With r2SCAN, we obtain for ZnScSi (Pnma, #62) a V/N of 16.5 A^3/atom.

With r²SCAN+U+rVV10, we obtain for RhCuF5 (C2/c, #15) a V/N of 12.3 A^3/atom.

With r2SCAN, we obtain for La3Ir8Sn (R3m) a V/N of 18.8 A^3/atom.

With r²SCAN+rVV10, we obtain for C17H17BrClNO3 (P-1, #2) a V/N of 10.0 A^3/atom.

With r²SCAN+U, we obtain for Ti4La3O12 (Amm2, #38) a V/N of 12.4 A^3/atom.

Calculations on VCuBaS3 (Cmcm, #63) with r2SCAN yield a V/N of 20.2 A^3/atom.

Calculations on C8H4Cl2S8 (C2/m, #12) with r²SCAN+rVV10 yield a V/N of 15.4 A^3/atom. As measured, C8H4Cl2S8 (C2/m) has a volume of 16.97 Å³/atom (293 K, diffraction).

With r²SCAN+U, we obtain for BaNiF5 (Immm) a V/N of 13.4 A^3/atom.

Calculations on ZrUS3 (Pnma, #62) with r2SCAN yield a V/N of 20.4 A^3/atom.

Calculations on Ga2In2Mg7 (C2/m, #12) with r2SCAN yield a V/N of 21.8 A^3/atom.

Calculations on PdHg2KBr8 (P-1, #2) with r²SCAN+rVV10 yield a V/N of 29.8 A^3/atom.

With r2SCAN, we obtain for Rh5HfSc4 (P4/mmm, #123) a V/N of 16.8 A^3/atom.

Calculations on Ir2LaBa3O9 (P63/mmc, #194) with r2SCAN yield a V/N of 15.4 A^3/atom.

Calculations on Hf4Co2In5 (P2/m) with r2SCAN yield a V/N of 19.8 A^3/atom.

Calculations on Sr4Ca8Mg (C2/m) with r2SCAN yield a V/N of 45.3 A^3/atom.

Calculations on Gd2IrAl4Ge2 (I4/mmm) with r2SCAN yield a V/N of 19.4 A^3/atom.

Calculations on ordered Cs1.5Na0.5ZnCl4 (P-3m1, #164) with r²SCAN+rVV10 yield a V/N of 30.4 A^3/atom.

Calculations on Cu3TlBr8 (Pm, #6) with r²SCAN+U+rVV10 yield a V/N of 27.0 A^3/atom.

Calculations on Cu5Ni6Sb (P2/m, #10) with r2SCAN yield a V/N of 11.6 A^3/atom.

With r²SCAN+rVV10, we obtain for KLaGeSe4 (P21) a V/N of 29.4 A^3/atom.

Calculations on Bi6In5 (Immm, #71) with r²SCAN+rVV10 yield a V/N of 29.9 A^3/atom.

With r2SCAN, we obtain for Au5AlSn (C2/c) a V/N of 19.7 A^3/atom.

Calculations on VAg3Cl7 (Cm, #8) with r²SCAN+U+rVV10 yield a V/N of 24.4 A^3/atom.

Calculations on Pt3Ni13 (Amm2, #38) with r2SCAN yield a V/N of 11.6 A^3/atom.